First-principles data

[HSE06] C4H14ClErO9 [C2/c] (remark: 4f levels left out): theoretical smallest valence-to-conduction band separation at the same k-point = 6.97 eV
[r2SCAN] SrHfF₆ [Fm3̄m]: theoretical smallest valence-to-conduction band separation at the same k-point = 8.05 eV, theoretical SOC-corrected band gap = 8.04 eV
[HSE06] C12H9BrN2 [P-1]: theoretical smallest valence-to-conduction band separation at the same k-point = 2.97 eV, theoretical SOC-corrected band gap = 2.90 eV
[r2SCAN] CaCuW₂O₈ [P1̄]: theoretical smallest valence-to-conduction band separation at the same k-point = 1.67 eV, theoretical SOC-corrected band gap = 1.47 eV
[HSE06] Rb₂NbSCl₅ [I4mm]: theoretical smallest valence-to-conduction band separation at the same k-point = 2.90 eV, theoretical SOC-corrected band gap = 2.87 eV
[HSE06] CsIrTaO6 [Imma]: theoretical smallest valence-to-conduction band separation at the same k-point = 1.42 eV
[HSE06] K₂YAcSe₄ [P2/m]: theoretical smallest valence-to-conduction band separation at the same k-point = 2.97 eV, theoretical SOC-corrected band gap = 2.78 eV, theoretical min. direct gap (incl. SOC) = 2.81 eV
[HSE06] Np₂ONS [P3m1]: theoretical smallest valence-to-conduction band separation at the same k-point = 1.25 eV
[HSE06] Rb2Ag2ZrSe4 [C222]: theoretical smallest valence-to-conduction band separation at the same k-point = 2.87 eV, theoretical SOC-corrected band gap = 2.55 eV
[GW (G₀W₀@r2SCAN)] AgZn₂AlS₄ [I4̄2m]: theoretical smallest valence-to-conduction band separation at the same k-point = 3.39 eV, Z(VBM) = 0.78, quasi-particle pole strength at the conduction band bottom = 0.81, theoretical SOC-corrected band gap = 3.39 eV, theoretical min. direct gap (incl. SOC) = 3.39 eV
[r2SCAN+rVV10] BaGa4Se7 [Pmn21]: theoretical smallest valence-to-conduction band separation at the same k-point = 2.19 eV; vs experiment: BaGa4Se7 (Pc): band gap = 2.73 eV
[HSE06] Li₄RuSbO₆ [C2]: theoretical smallest valence-to-conduction band separation at the same k-point = 2.28 eV
[HSE06] CmH₂I [R3̄m]: theoretical smallest valence-to-conduction band separation at the same k-point = 3.00 eV, theoretical SOC-corrected band gap = 2.42 eV
[HSE06] Cs₂ZrMo₃O₁₂ [C2/c]: theoretical smallest valence-to-conduction band separation at the same k-point = 5.15 eV, theoretical SOC-corrected band gap = 5.11 eV
[HSE06] Sr₅VN₅ [Pbcm]: theoretical smallest valence-to-conduction band separation at the same k-point = 2.35 eV, theoretical SOC-corrected band gap = 2.33 eV
[HSE06] LiFeAs2O7 [C2]: theoretical smallest valence-to-conduction band separation at the same k-point = 4.32 eV
[r2SCAN] Na₁₄Cd₂O₉ [P3̄]: theoretical smallest valence-to-conduction band separation at the same k-point = 1.97 eV
[HSE06] LiVOsGe [F4̄3m]: theoretical smallest valence-to-conduction band separation at the same k-point = 1.51 eV, theoretical SOC-corrected band gap = 0.64 eV, theoretical min. direct gap (incl. SOC) = 1.24 eV
[HSE06] RaLaNiRuO₆ [I4̄]: theoretical smallest valence-to-conduction band separation at the same k-point = 2.54 eV
[HSE06] Cr₂VMoO₆ [R3]: theoretical smallest valence-to-conduction band separation at the same k-point = 2.36 eV
[r2SCAN+U] LiSr2PuO6 [P21/c]: theoretical smallest valence-to-conduction band separation at the same k-point = 2.31 eV, theoretical SOC-corrected band gap = 1.73 eV
[HSE06] ordered Hg₀.₅Cd₀.₅Se₀.₅S₀.₅ [R3m]: theoretical smallest valence-to-conduction band separation at the same k-point = 0.69 eV, theoretical SOC-corrected band gap = 0.58 eV, theoretical min. direct gap (incl. SOC) = 0.58 eV
[HSE06] MgV₄O₁₀ [Amm2]: theoretical smallest valence-to-conduction band separation at the same k-point = 1.91 eV
[HSE06] ordered LiBr₀.₅Cl₀.₅ [P4̄m2]: theoretical smallest valence-to-conduction band separation at the same k-point = 6.44 eV, theoretical SOC-corrected band gap = 6.28 eV, theoretical min. direct gap (incl. SOC) = 6.28 eV
[HSE06] Rb₂BiPuO₆ [Fm3̄m]: theoretical smallest valence-to-conduction band separation at the same k-point = 2.27 eV
[HSE06] PtS₂Cl₈ [P2₁/c]: theoretical smallest valence-to-conduction band separation at the same k-point = 3.01 eV, theoretical SOC-corrected band gap = 2.98 eV, theoretical min. direct gap (incl. SOC) = 3.01 eV
[r2SCAN+rVV10] C₂H₇N [P2₁/c]: theoretical smallest valence-to-conduction band separation at the same k-point = 5.64 eV
[HSE06] RbTl2TiBr6 [P-1]: theoretical smallest valence-to-conduction band separation at the same k-point = 2.61 eV, theoretical SOC-corrected band gap = 2.36 eV
[HSE06] BiTa₇O₁₉ [P6₃22]: theoretical smallest valence-to-conduction band separation at the same k-point = 4.41 eV, theoretical SOC-corrected band gap = 4.01 eV, theoretical min. direct gap (incl. SOC) = 4.01 eV
[HSE06] K₃Ag₃CdBr₈ [R3̄m]: theoretical smallest valence-to-conduction band separation at the same k-point = 3.65 eV, theoretical SOC-corrected band gap = 3.49 eV
[HSE06] Rb₃NdTm₂Se₆ [C2/m] (remark: 4f levels left out): theoretical smallest valence-to-conduction band separation at the same k-point = 3.21 eV
[HSE06] Li₃BiO(OH)₄·2H₂O [P1̄]: theoretical smallest valence-to-conduction band separation at the same k-point = 5.65 eV, theoretical SOC-corrected band gap = 5.17 eV, theoretical min. direct gap (incl. SOC) = 5.30 eV